DFT results

compound; space group; case; theory; result; observed
RhZn; Pm-3m; -; GGA-PBEsol; volume per atom 13.2 Å³ per atom; -
hcp elemental cadmium; -; -; LDA (VWN); "electronic DOS in a window of about ±0.2 eV centered on the Fermi energy 0.229 states/eV per atom; mean Fermi velocity ⟨vF⟩ 13.16 10⁵ m/s; unscreened plasma energy averaged over polarisation directions 8.027 eV; basal-plane Drude plasma energy ħω_p 7.709 eV; Drude ħω_p (c-axis component) 8.627 eV; ⟨ρλ⟩ (orientational average) 11.81 10⁻¹⁶ Ω m²"; -
fluorite-type lutetium dihydride; Fm-3m; (001) in-plane biaxial strain of +2.25%; GGA-PBEsol; volume per atom 10.4 Å³ per atom; unstrained LuH2 (Fm-3m): volume 10.62 Å³/atom (diffraction)
B2 ScCu; -; -; GGA-PBEsol; volume per atom 16.6 Å³ per atom; volume 17.26 Å³/atom (diffraction)